DFT results

RbRh4P3 in P4/mmm was studied in a learned potential, which relaxed it where DFT didn't, where its volume from machine-learning force field relaxation without DFT refinement equals 17.67 Å³ per atom, its MLIP formation energy of the MLIP-relaxed structure equals -0.683 eV/atom and its energy relative to competing phases after MLIP-only relaxation equals 60 meV/atom. lanthanum fluoride selenide (LaSeF) in P63/mmc was studied in HSE06, where its calculated min. direct gap equals 2.63 eV. In experiments on it, the band gap is 2.81 eV (powder, diffuse reflectance). RbRhSe2 in R-3m was studied in G0W0 with spin-orbit coupling, where its calculated band gap equals 1.46 eV. Within r2SCAN, AcO4P in I41/a is found to have an E_f of -3.28 eV/atom.